Cu3Au-type La3In (Pm-3m): theory against experiment

Band gap
- lab: 0 eV (a metal, no gap)
- calculated, PBEsol: 0.00 eV
- calculated, PBE+D3(BJ): 0.00 eV

Volume
- lab: 32.88 Å³/atom (diffraction)
- calculated, PET-OMat-S (machine-learned potential): 32.65 Å³/atom
- calculated, PBEsol: 30.61 Å³/atom
- calculated, PBE+D3(BJ): 30.99 Å³/atom

Lattice constant a
- lab: 5.07 Å (L1_2)
- lab: 5.075 Å (ordered Cu3Au type)
- calculated, PBEsol: 4.964 Å